Simulation summary

At the HISS level, Mg4Zn3O7 in C2/m shows a calculated band gap by HISS of 5.16 eV and a calculated excess of the least direct gap over the band gap by HISS of 0.79 eV.
According to HISS, Be3B2O3N2 in R3m has a calculated band gap by HISS of 7.73 eV and a calculated excess of the least direct gap over the band gap by HISS of 1.56 eV.
According to HISS, MgB16N16 in P2/m has a calculated band gap by HISS of 0.00 eV.
Experimentally, AlP (F-43m) has a band gap of 2.45 eV (300 K, indirect absorption edge). According to HISS, wurtzite AlP has a calculated band gap by HISS of 3.00 eV and a calculated excess of the least direct gap over the band gap by HISS of 0.70 eV.